Computed values

Formula & Space group & Case & experiment & Theory & Remark & Highest phonon wavenumber at q = 0 (without LO–TO splitting) [cm-1] \\
\hline
BaTe2 & I4/mcm & (001) in-plane biaxial strain of +2%, no out-of-plane cell relaxation & - & PET-OMAD-S (machine-learned potential) & without LO-TO splitting & 170 \\
MoSe2 & - & atomically thin sheet, in-plane strain: -0.5%, biaxial & - & CHGNet 0.3.0 (machine-learned potential) & without LO-TO splitting & 297 \\
ordered Sn0.1Ge0.6Si0.3 & Cm & - & - & MACE-MPA-0 (machine-learned potential) & without LO-TO splitting & 385 \\
TaVN2 & Imm2 & - & - & MACE-MPA-0 (machine-learned potential) & without LO-TO splitting & 471 \\
Pb2BiTaO6 & I4/m & - & - & SevenNet-l3i5 (machine-learned potential) & without LO-TO splitting & 727 \\
Lu2YAlO6 & I4/m & - & - & MACE-MPA-0 (machine-learned potential) & without LO-TO splitting & 821 \\
2H-GaSb & - & uniaxial strain ∥ [0001]: -1.5%, transverse dimensions constant & unstrained GaSb (zinc blende, F-43m): highest zone-centre phonon 225.6 cm⁻¹ (Raman scattering) & GGA-PBE & without LO-TO splitting & 213 \\
NbCoTe2 & - & atomically thin sheet, in-plane strain: +1%, biaxial & - & MACE-MPA-0 (machine-learned potential) & without LO-TO splitting & 247 \\
GaN & P6_3/mmc & at a pressure of 10 GPa & GaN (F-43m) at ambient pressure: highest zone-centre phonon 552 cm⁻¹ & PET-OMAD-S (machine-learned potential) & without LO-TO splitting & 673 \\
Na2Ag2SeTe & P4mm & - & - & GGA-PBEsol & without LO-TO splitting & 166 \\
ZrPtSi & Pnma & - & - & PET-MAD-S 1.6 (machine-learned potential) & without LO-TO splitting & 366 \\
SrHf3O6 & P4/mmm & - & - & MACE-MPA-0 (machine-learned potential) & without LO-TO splitting & 741 \\
tetragonal PdO & P4_2/mmc & - & highest zone-centre phonon 651 cm⁻¹ (single crystal, polarized Raman scattering) & GGA-PBEsol & doubtful; without LO-TO splitting & 603 \\
zinc-blende Si0.5Ge0.5 & F-43m & - & Si0.5Ge0.5 (diamond-type random alloy, Fd-3m): highest zone-centre phonon 490 cm⁻¹ (film, 300 K, Raman scattering) & LAK & without LO-TO splitting & 412 \\
YAlN2 & P4/mmm & - & - & GGA-PBEsol & without LO-TO splitting & 608 \\
Ag3Cu3Al2 & R-3m & - & - & EAM (force field) & without LO-TO splitting & 242 \\
Sn3PtS6Se2 & Cm & - & - & PET-MAD-S 1.6+D3(BJ) (machine-learned potential) & without LO-TO splitting & 350 \\
ordered Cd0.2Zn0.8S & R3m & - & - & GGA-PBEsol & without LO-TO splitting & 344 \\
ZrCl4 & P2/c & - & - & PBE+D3(BJ) & without LO-TO splitting & 396 \\
1T-SnSe2 & - & -1.5% strain applied along the [1-100] axis & - & SevenNet-0+D3(BJ) (machine-learned potential) & without LO-TO splitting & 198 \\
Sc3Y2N5 & R-3m & - & - & GGA-PBEsol & without LO-TO splitting & 603 \\
C15 TaV2 & - & under biaxial strain of +3.6% in the (001) plane & - & GGA-PBE & without LO-TO splitting & 345 \\
SnAlGe2 & Pmm2 & - & - & MACE-MPA-0 (machine-learned potential) & without LO-TO splitting & 206 \\
Heusler compound CrRu2Si & - & - & - & GGA-PBEsol & not the ground state; without LO-TO splitting & 305 \\